Simulation summary

ScGaO₃ (R3c), Sn_Sc defect, 25% Sn doping | HSE06+D3(BJ)-ATM (remark: doubtful) | net spin moment of the cell 1 μB
Ti₂ZrCN₂ (110) (I4/mmm), 8.8-Å-thick slab | r2SCAN meta-GGA | density of states within about 0.2 eV of the Fermi level 0.285 states/eV per atom
ScCoTeSe (P3m1), (11-20) surface, 5.5 Å film | DFT-LDA | mean distance to the nearest neighbour 2.407 Å | distance between the film's outermost nuclei 3.966 Å | shortest distance between two atoms 2.234 Å
t-HfO₂ | r2SCAN meta-GGA | volume 10.9 Å³ per atom; vs experimental value: HfO2 (P21/c): volume = 11.53 Å³/atom (diffraction)
thortveitite-type Mn₂V₂O₇, Fe_Mn defect, 1 of 6 replaced | DFT (PBE) (remark: not the ground state; doubtful: the moment doesn't fit the electron count, so bands are partly filled on this k-mesh) | theoretical widest gap near the Fermi level 0.232 eV | theoretical gap between filled and empty levels 0.000 eV; vs experimental value: undoped Mn2V2O7 (beta, monoclinic thortveitite-like, C2/m): band gap = 1.75 eV (powder, UV-vis diffuse reflectance)
MnP-type FeP (Pnma), (100) surface, 10.2 Å film | r2SCAN meta-GGA (remark: not the ground state) | density of states within about 0.2 eV of the Fermi level 0.581 states/eV per atom | spin polarisation near the Fermi level -50.19 % | largest spin moment on one atom 1.871 μB
TaW (Cmme), (110) surface, 6.6 Å film | r2SCAN meta-GGA | work function 3.98 eV
ZnSnAsSb (R3m), (11-20) surface, 6.4 Å film | DFT (PBEsol) (remark: doubtful) | density of states within about 0.2 eV of the Fermi level 0.267 states/eV per atom